## SnGeSi<sub>10</sub> (Pm)
r²SCAN results
mean atomic volume: 21.3 A^3/atom

## H<sub>4</sub>CoO<sub>2</sub>Cl<sub>2</sub> (C2/m), Fe<sub>Co</sub> defect, 1 in every 4 substituted
r²SCAN results
total spin magnetic moment of the cell: 13 μ_B
highest spin magnetic moment among all atomic sites: 3.629 μ_B

## magnesium phosphide (P-3m1)
PET-OMat-S (machine-learned potential) results
mean atomic volume: 19.6 A^3/atom
measured: Mg3P2 (Pn-3m): volume = 20.75 Å³/atom (diffraction)

## ordered In<sub>0.5</sub>Al<sub>0.5</sub>Sb (P-4m2), Ni<sub>Al</sub> defect, biaxial ε<sub>∥</sub> = -2.25% on (001), doping level 1/8
PBEsol results
a-axis lattice constant: 4.372 Å
unit-cell parameter c: 6.429 Å
⟨d<sub>NN</sub>⟩ (dopant site, 4-fold coordination): 2.426 Å
ΔV/V (per-atom volumes): -1.060 %

## Fe<sub>2</sub>NiO<sub>3</sub> (I4/mmm), (0 0 1) facet, 19.5 Å thick
PBE results
remark: doubtful
E<sub>vac</sub> − E<sub>F</sub>: 3.91 eV

## LaCuSb2 (P4/nmm), (100) surface, 6.5 Å film
PET-MAD-S 1.6 (machine-learned potential) results
surface energy γ: 0.84 J/m^2

## GaAl<sub>2</sub>P<sub>3</sub> (I-4m2)
PBE results
a-axis lattice constant: 3.895 Å
unit-cell parameter c: 16.50 Å
mass per unit volume: 2.873 g/cm^3
mean distance to the closest neighbouring atom: 2.382 Å
closest atom–atom distance: 2.380 Å

## GaAl<sub>2</sub>N<sub>3</sub> (Cm), Hg<sub>Al</sub> defect (site 4 of 4), 1 in every 12 substituted
SCAN results
remark: doubtful: it includes the strain energy of another functional's geometry
substitution energy: 7.85 eV

## rock-salt SrSe (Fm-3m)
HSE06@PBE results
theoretical bandgap energy: 3.09 eV
measured: optical gap = 3.73 eV (NaCl type, 300 K, absorption edge)

## CdNi2Br6 (C2/m), sheet, 1 layer
LDA results
remark: doubtful: it includes the strain energy of another functional's geometry
formation enthalpy: -0.74 eV/atom

## ordered SbSn<sub>1.75</sub>Ge<sub>0.25</sub> (P2)
PET-OMAD-S (machine-learned potential) results
mean atomic volume: 26.6 A^3/atom

## Cu<sub>3</sub>Al (P2<sub>1</sub>/m), (0 1 0) facet, 6.7 Å thick
r²SCAN results
remark: doubtful: it includes the strain energy of another functional's geometry
surface energy γ: 1.66 J/m^2

## 3R-tungsten disulfide, 2D form, 2 ML
PBEsol+D3(BJ)-ATM+SOC results
CBM effective mass: 0.57 m_0

## Ni<sub>3</sub>Sn<sub>2</sub>Bi<sub>2</sub> (C2/m), (1 1 0) facet, 11.6 Å thick
r²SCAN results
remark: doubtful: it includes the strain energy of another functional's geometry
surface energy γ: 0.79 J/m^2

## HfMoN<sub>2</sub> (P-6m2), neutral Mo<sub>Hf</sub> defect, 32-atom host supercell, chemical potentials taken from the elemental phases
LAK results
remark: doubtful: it includes the strain energy of another functional's geometry
energy of formation: 2.94 eV

## LuCoTeSe (P3m1), (11-20) surface, 7.5 Å film
revPBE results
E<sub>vac</sub> − E<sub>F</sub>: 3.45 eV